DFT results

InAsS (space group C2/m); r2SCAN+D3(BJ); density 4.650 g/cm³; mean distance to the nearest neighbour 2.522 Å; lattice constant a 11.97 Å; lattice constant b 3.753 Å; lattice constant c 7.657 Å; β of the conventional cell 112.9 °
UO2Br (space group Cmcm), +2.4% uniaxial strain along [100]; HSE06+D3(BJ); volume 20.4 Å³/atom; vs measured: unstrained UO2Br (Cmcm): volume 20.63 Å³/atom (diffraction)
zinc-blende MgSe (space group F-43m), -1.5% biaxial strain in the (001) plane; mTASK; onset of strong absorption (10 per μm) 6.709 eV; reflectance at 589 nm 8.696 %; refractive index at 589 nm 1.836; extinction coefficient at 589 nm 0.000; refractive index at 193 nm 2.440; extinction coefficient at 193 nm 0.110; vs measured: unstrained MgSe (halite type, Fm-3m): refractive index 2.48 (at 589 nm)
SrPdCl6 (space group R-3); DFT (PBEsol); lowest optical phonon at the zone centre (negative if imaginary) 74.40 cm⁻¹
MgLaAgSi2 (space group I-4m2); optB88-vdW; energy of formation -0.47 eV/atom
C7H5As (space group Pc); HSE06+D3; mean distance from the As site to its 2 nearest neighbours 1.840 Å
Mn2Pb3Se3Te2 (space group R-3m); PET-OMat-S (machine-learned potential); elastic constant C44 28.47 GPa; Poisson's ratio (Hill average) 0.320; longitudinal speed of sound in a polycrystal 3.136 km/s; transverse speed of sound in a polycrystal 1.612 km/s; elastic Debye temperature 177.7 K
ScNbMnFe (space group P4_2/mmc), +3% biaxial strain in the (001) plane; r2SCAN meta-GGA; net moment 0.87 μB/atom
Mg2VO3 (space group Immm); N12-SX; net moment 0.00 μB/atom
CoNi3 (space group I4/mmm); DFT (PBEsol); transverse speed of sound in a polycrystal 3.515 km/s; elastic Debye temperature 534.6 K
RhNi2Cu5 (space group C2/m); MACE-MPA-0 (machine-learned potential); energy of formation 0.04 eV/atom
Ge4Si3C (space group R3m), -1.5% biaxial strain in the (11-20) plane; PET-OMat-S (machine-learned potential); volume 19.1 Å³/atom